DFT results

We ran r2SCAN+U on weberite-type Ag$_{2}$CrF$_{7}$Ni (No. 74) and found that its D$_{calc}$ is 5.31 g/cm3 and its energy above the convex hull of competing phases is -1 meV per atom.
We ran r2SCAN on a dilute Co dopant in orthorhombic HfNZr$_{2}$ (No. 36) and found that its cobalt heat of solution is 1.20 eV, its solution enthalpy ΔH$_{sol}$ of Co at the solid solubility limit is 2.02 eV and its Co-induced volume change per dopant atom is 9.5 Å³.
We ran r2SCAN on Nd2Mo3O12 (C2/c) and found that its atomic volume is 14.6 Å3/atom.
We ran RPBE on a trigonal SbTe(0001) slab (No. 164) and found that its RPBE adsorption energy of CO is 0.01 eV, its RPBE adsorption energy of COOH is 1.16 eV and its CO adsorption energy minus COOH adsorption energy using the RPBE functional is -1.15 eV.
We ran r2SCAN on tetragonal Fe$_{2}$Ge$_{2}$U (No. 139) and found that its D$_{calc}$ is 9.68 g/cm3, its energy above the convex hull of competing phases is -22 meV per atom, its E$_{coh}$ is 4.78 eV atom⁻¹ and its DOS(E$_{F}$) is 0.59 per eV per atom.
We ran r2SCAN on cubic PuRh$_{3}$ (No. 221) and found that its D$_{calc}$ is 14.15 g/cm3, its energy above the convex hull of competing phases is -59 meV per atom, its E$_{coh}$ is 5.41 eV atom⁻¹ and its DOS(E$_{F}$) is 0.83 per eV per atom.
When Ge4TeSe3 (Pmn21) is calculated with r2SCAN+rVV10, the lowest antisite pair formation energy is 1.04 eV.
When tetragonal FeRh$_{2}$Sn (No. 139) is calculated with r2SCAN, for its lowest face, the surface formation energy per unit area is 1.47 J/m2 and the Φ is 4.61 eV.
We ran r2SCAN on trigonal NO$_{48}$Ru$_{16}$ (No. 150) (spin polarization neglected) and found that its heat of formation is -0.80 eV atom⁻¹.
When AlB2-type tungsten diboride is calculated with r2SCAN, the heat of formation is -0.05 eV atom⁻¹.
When orthorhombic CeNi (No. 63) is calculated with r2SCAN, the bulk modulus B$_{0}$ is 55 GPa. In experiments on it, the bulk modulus is 25 GPa (295 K, powder X-ray diffraction under pressure).
We ran r2SCAN, against HSE06's band edges on Mg on Ga's site in MgGa2GeN4 (Pmn21) and found that its E$_{A}$ − E$_{V}$ is 0.62 eV and its deepest defect energy level (above the VBM or below the CBM, whichever is closer) is 0.62 eV.
We ran r2SCAN on hexagonal Ga$_{3}$InSe$_{4}$ (No. 186) and found that its electronic contribution to the dielectric constant from r2SCAN is 6.97.
When K4SrU3O12 (Im-3m) is calculated with r2SCAN, the atomic volume is 16.5 Å3/atom. Measurements on it find a volume of 16.23 Å³/atom (diffraction).
We ran r2SCAN on a tetragonal Nb$_{2}$O$_{6}$SrTa$_{2}$(100) slab (No. 123) and found that its surface energy σ is 1.51 J/m2.
When a tetragonal Cu$_{2}$Ge$_{2}$Mg(105) slab (No. 139) is calculated with r2SCAN, the surface energy σ is 0.76 J/m2.
When NaPt3Si2 (Imm2) is calculated with r2SCAN, the atomic volume is 16.5 Å3/atom.
When rhombohedral Bi$_{6}$MoO$_{12}$ (No. 148) is calculated with r2SCAN+rVV10, the D$_{calc}$ is 8.94 g/cm3, the energy above the convex hull of competing phases is 27 meV per atom and the E$_{coh}$ is 4.45 eV atom⁻¹.
We ran r2SCAN+rVV10 on Cu2HgSiSe3S (Cm) and found that its heat of formation is -0.38 eV atom⁻¹.
We ran r2SCAN+U on triclinic BrF$_{47}$Mn$_{24}$ (No. 1) and found that its net magnetization is 0.00 Bohr magnetons per atom.
When orthorhombic DyGa$_{2}$Ni (No. 63) is calculated with r2SCAN (remark: 4f moments left out), the net magnetization is 0.00 Bohr magnetons per atom.
We ran HSE06 on tetragonal GaLiMg$_{2}$S$_{4}$ (No. 121) and found that its calculated smallest direct band-gap energy E$_{g}$,dir is 4.41 eV and its calculated E$_{g}$ (with SOC) is 4.40 eV.
We ran r2SCAN on cubic BePt$_{32}$ (No. 221) (spin polarization neglected) and found that its heat of formation is 0.00 eV atom⁻¹.
When monoclinic lithium hafnate (No. 15) is calculated with HSE06, the calculated electronic band gap is 5.99 eV.